Calculated properties

[rev-vdW-DF2] ZnSnSSe in P-6m2, #187: mean atomic volume = 29.8 Å3/atom
[r²SCAN] wurtzite GaN: mean atomic volume = 11.4 Å3/atom [measured: volume 11.52 Å³/atom (diffraction)]
[PBEsol] VCd2O4 in I4/mmm, #139 (remark: doubtful): density of states within about 0.4 eV of the Fermi energy = 0.400 states/eV per atom
[GW (G₀W₀@PBE)] Li3Cl2F in I4/mmm, #139: calculated E_gap = 9.13 eV